Computed values

- AlB2-type hafnium diboride in P6/mmm: HSE elastic tensor component C33 480.8 GPa, elastic tensor component C44 278.4 GPa, Poisson's ratio (Voigt–Reuss–Hill average) 0.125, longitudinal sound speed in the polycrystalline material 7.371 km/s, aggregate shear-wave velocity V_S 4.827 km/s, θ_D from the mean sound velocity 734.1 K; vs measured: Poisson's ratio = 0.118, Debye temperature = 499 K (calorimetric, low-temperature heat capacity)
- ZrTiSi in P4/nmm, 1 + 1 superlattice: GGA-PBEsol elastic tensor component C33 297.1 GPa, elastic tensor component C44 58.10 GPa, highest phonon frequency at q = 0 for the cell used in the calculation 366.2 cm^-1, Poisson's ratio (Voigt–Reuss–Hill average) 0.326
- 2H-zinc sulfide: HISS elastic tensor component C33 156.9 GPa, elastic tensor component C44 31.58 GPa, Poisson's ratio (Voigt–Reuss–Hill average) 0.301, longitudinal sound speed in the polycrystalline material 5.638 km/s, aggregate shear-wave velocity V_S 3.005 km/s, θ_D from the mean sound velocity 370.8 K; vs measured: C33 = 140.8 GPa, C44 = 29 GPa (single crystal, ultrasonic), Poisson's ratio = 0.31 (single crystal); ZnS (F-43m): transverse speed of sound = 2.776 km/s (295 K, Voigt-Reuss-Hill average of measured elastic constants), Debye temperature = 339 K (calorimetric, low-temperature heat capacity); ZnS (sphalerite, F-43m): longitudinal speed of sound = 5.31 km/s
- Cd2SeTe3Zn2 in R3m, superlattice, 2/2 stacking: GGA-PBEsol elastic tensor component C33 85.57 GPa, elastic tensor component C44 14.75 GPa, highest phonon frequency at q = 0 for the cell used in the calculation 216.5 cm^-1, median optical transition energy 4.216 eV, Poisson's ratio (Voigt–Reuss–Hill average) 0.333, longitudinal sound speed in the polycrystalline material 3.540 km/s
- AsCa2PPb2 in P4mm: HSE elastic tensor component C33 69.19 GPa, elastic tensor component C44 20.10 GPa, highest phonon frequency at q = 0 for the cell used in the calculation 312.1 cm^-1, Poisson's ratio (Voigt–Reuss–Hill average) 0.273, longitudinal sound speed in the polycrystalline material 3.516 km/s, aggregate shear-wave velocity V_S 1.965 km/s
- AsHSr in R3m: PBEsol+D3(BJ) elastic tensor component C33 63.24 GPa, elastic tensor component C44 36.79 GPa, Poisson's ratio (Voigt–Reuss–Hill average) 0.257, longitudinal sound speed in the polycrystalline material 4.123 km/s, aggregate shear-wave velocity V_S 2.359 km/s, θ_D from the mean sound velocity 285.6 K
- As2CuLaNaNi in P-6m2, superlattice, 2/2 stacking: GGA-PBEsol elastic tensor component C33 49.63 GPa, elastic tensor component C44 30.22 GPa, Poisson's ratio (Voigt–Reuss–Hill average) 0.240, longitudinal sound speed in the polycrystalline material 4.112 km/s, aggregate shear-wave velocity V_S 2.405 km/s, θ_D from the mean sound velocity 293.4 K
- wurtzite MgS in P63mc: HSE elastic tensor component C33 85.70 GPa, elastic tensor component C44 20.10 GPa, Poisson's ratio (Voigt–Reuss–Hill average) 0.343, longitudinal sound speed in the polycrystalline material 6.500 km/s, aggregate shear-wave velocity V_S 3.178 km/s, θ_D from the mean sound velocity 375.4 K
- AlAsCsH in P3m1: GGA-PBEsol elastic tensor component C33 44.92 GPa, elastic tensor component C44 22.17 GPa, highest phonon frequency at q = 0 for the cell used in the calculation 1636 cm^-1, Poisson's ratio (Voigt–Reuss–Hill average) 0.249, longitudinal sound speed in the polycrystalline material 3.944 km/s, aggregate shear-wave velocity V_S 2.280 km/s
- hexagonal tantalum diboride: BEEF-vdW elastic tensor component C33 455.5 GPa, elastic tensor component C44 215.4 GPa, Poisson's ratio (Voigt–Reuss–Hill average) 0.229, longitudinal sound speed in the polycrystalline material 6.886 km/s, aggregate shear-wave velocity V_S 4.080 km/s, θ_D from the mean sound velocity 641.5 K; vs measured: Debye temperature = 452 K (calorimetric, low temperature, acoustic modes only convention, low-temperature heat capacity)
- AlB2-type niobium diboride in P6/mmm: BEEF-vdW elastic tensor component C33 433.2 GPa, elastic tensor component C44 222.1 GPa, Poisson's ratio (Voigt–Reuss–Hill average) 0.209, longitudinal sound speed in the polycrystalline material 9.092 km/s, aggregate shear-wave velocity V_S 5.513 km/s, θ_D from the mean sound velocity 863.4 K; vs measured: Debye temperature = 720 K (300 K)
- AlMoNbW in P4/mmm, superlattice, 1/1 stacking: GGA-PBEsol elastic tensor component C33 254.2 GPa, elastic tensor component C44 132.1 GPa, Poisson's ratio (Voigt–Reuss–Hill average) 0.345, longitudinal sound speed in the polycrystalline material 5.490 km/s, aggregate shear-wave velocity V_S 2.672 km/s, θ_D from the mean sound velocity 356.7 K
- LaFeGe in P4/nmm: GGA-PBEsol elastic tensor component C33 84.38 GPa, elastic tensor component C44 18.81 GPa, highest phonon frequency at q = 0 for the cell used in the calculation 281.2 cm^-1, Poisson's ratio (Voigt–Reuss–Hill average) 0.286, longitudinal sound speed in the polycrystalline material 4.041 km/s, aggregate shear-wave velocity V_S 2.213 km/s
- CdGa2Ti in P4/mmm: r²SCAN elastic tensor component C33 187.8 GPa, elastic tensor component C44 44.28 GPa, Poisson's ratio (Voigt–Reuss–Hill average) 0.279, longitudinal sound speed in the polycrystalline material 4.827 km/s, aggregate shear-wave velocity V_S 2.673 km/s, θ_D from the mean sound velocity 346.9 K
- PtTi2 in I4/mmm: GGA-PBEsol elastic tensor component C33 237.3 GPa, elastic tensor component C44 104.1 GPa, highest phonon frequency at q = 0 for the cell used in the calculation 329.0 cm^-1, Poisson's ratio (Voigt–Reuss–Hill average) 0.304, longitudinal sound speed in the polycrystalline material 5.223 km/s, aggregate shear-wave velocity V_S 2.772 km/s
- AlGaIn2Ta2Zr2 in P4mm, superlattice, 1/1 stacking: GGA-PBEsol elastic tensor component C33 200.8 GPa, elastic tensor component C44 90.07 GPa, Poisson's ratio (Voigt–Reuss–Hill average) 0.303, longitudinal sound speed in the polycrystalline material 4.632 km/s, aggregate shear-wave velocity V_S 2.461 km/s, θ_D from the mean sound velocity 309.0 K
- MgSe4Sr3 in P4/mmm: GGA-PBEsol elastic tensor component C33 110.1 GPa, elastic tensor component C44 22.30 GPa, highest phonon frequency at q = 0 for the cell used in the calculation 217.4 cm^-1, Poisson's ratio (Voigt–Reuss–Hill average) 0.241, longitudinal sound speed in the polycrystalline material 4.409 km/s, aggregate shear-wave velocity V_S 2.576 km/s
- MgAs2 in I4122: GGA-PBEsol elastic tensor component C33 85.70 GPa, elastic tensor component C44 22.46 GPa, Poisson's ratio (Voigt–Reuss–Hill average) 0.325
- MoPd2 in I4/mmm: GGA-PBEsol elastic tensor component C33 350.6 GPa, elastic tensor component C44 126.3 GPa, Poisson's ratio (Voigt–Reuss–Hill average) 0.302, longitudinal sound speed in the polycrystalline material 5.664 km/s, aggregate shear-wave velocity V_S 3.018 km/s, θ_D from the mean sound velocity 410.5 K
- AsSSc2 in R-3m: GGA-PBEsol elastic tensor component C33 159.5 GPa, elastic tensor component C44 83.42 GPa, highest phonon frequency at q = 0 for the cell used in the calculation 306.7 cm^-1, Poisson's ratio (Voigt–Reuss–Hill average) 0.234, longitudinal sound speed in the polycrystalline material 6.441 km/s, aggregate shear-wave velocity V_S 3.795 km/s
- AgMg2Ru in P4/mmm: GGA-PBEsol elastic tensor component C33 138.1 GPa, elastic tensor component C44 75.01 GPa, highest phonon frequency at q = 0 for the cell used in the calculation 317.9 cm^-1, Poisson's ratio (Voigt–Reuss–Hill average) 0.278, longitudinal sound speed in the polycrystalline material 5.122 km/s, aggregate shear-wave velocity V_S 2.840 km/s
- CuP2Zr2 in P63/mmc: GGA-PBEsol elastic tensor component C33 190.2 GPa, elastic tensor component C44 102.9 GPa, highest phonon frequency at q = 0 for the cell used in the calculation 414.1 cm^-1, Poisson's ratio (Voigt–Reuss–Hill average) 0.288, longitudinal sound speed in the polycrystalline material 6.372 km/s, aggregate shear-wave velocity V_S 3.477 km/s
- AuCd2In2Rh in P4/mmm, superlattice, 2/2 stacking: GGA-PBEsol elastic tensor component C33 107.3 GPa, elastic tensor component C44 16.94 GPa, Poisson's ratio (Voigt–Reuss–Hill average) 0.407, longitudinal sound speed in the polycrystalline material 3.373 km/s, aggregate shear-wave velocity V_S 1.337 km/s, θ_D from the mean sound velocity 161.8 K
- 1T-tantalum diselenide in P-3m1: BEEF-vdW elastic tensor component C33 9.88 GPa, elastic tensor component C44 3.91 GPa, Poisson's ratio (Voigt–Reuss–Hill average) 0.170
- As2CuLa2Ni in P-6m2: r²SCAN elastic tensor component C33 144.9 GPa, elastic tensor component C44 48.72 GPa, Poisson's ratio (Voigt–Reuss–Hill average) 0.278, longitudinal sound speed in the polycrystalline material 4.760 km/s, aggregate shear-wave velocity V_S 2.639 km/s, θ_D from the mean sound velocity 316.8 K
- CsRbMg2Sb2 in P4mm: HSE elastic tensor component C33 22.45 GPa, elastic tensor component C44 8.52 GPa, Poisson's ratio (Voigt–Reuss–Hill average) 0.227, longitudinal sound speed in the polycrystalline material 2.990 km/s, aggregate shear-wave velocity V_S 1.777 km/s, θ_D from the mean sound velocity 178.0 K
- HfNbSeSTe2 in P3m1, 1 + 1 superlattice: rVV10 elastic tensor component C33 46.44 GPa, elastic tensor component C44 12.83 GPa, highest phonon frequency at q = 0 for the cell used in the calculation 292.4 cm^-1, Poisson's ratio (Voigt–Reuss–Hill average) 0.244
- AgRh2 in P-3m1: r²SCAN elastic tensor component C33 307.7 GPa, elastic tensor component C44 56.22 GPa, Poisson's ratio (Voigt–Reuss–Hill average) 0.316, longitudinal sound speed in the polycrystalline material 5.098 km/s, aggregate shear-wave velocity V_S 2.645 km/s, θ_D from the mean sound velocity 358.9 K
- BaCsSb in P63/mmc: GGA-PBEsol elastic tensor component C33 39.28 GPa, elastic tensor component C44 18.22 GPa, highest phonon frequency at q = 0 for the cell used in the calculation 97.19 cm^-1, Poisson's ratio (Voigt–Reuss–Hill average) 0.217, longitudinal sound speed in the polycrystalline material 2.889 km/s, aggregate shear-wave velocity V_S 1.737 km/s
- BeCa2H2MgSb2 in P3m1, superlattice, 1/1 stacking: GGA-PBEsol elastic tensor component C33 52.78 GPa, elastic tensor component C44 30.74 GPa, Poisson's ratio (Voigt–Reuss–Hill average) 0.251, longitudinal sound speed in the polycrystalline material 4.539 km/s, aggregate shear-wave velocity V_S 2.617 km/s, θ_D from the mean sound velocity 323.5 K
- Nb5RuSi2 in P-4m2: GGA-PBEsol elastic tensor component C33 431.5 GPa, elastic tensor component C44 96.21 GPa, highest phonon frequency at q = 0 for the cell used in the calculation 319.4 cm^-1, Poisson's ratio (Voigt–Reuss–Hill average) 0.277, longitudinal sound speed in the polycrystalline material 6.623 km/s, aggregate shear-wave velocity V_S 3.679 km/s
- AcFHI in R3m: rVV10 elastic tensor component C33 86.22 GPa, elastic tensor component C44 7.04 GPa, highest phonon frequency at q = 0 for the cell used in the calculation 1089 cm^-1, Poisson's ratio (Voigt–Reuss–Hill average) 0.304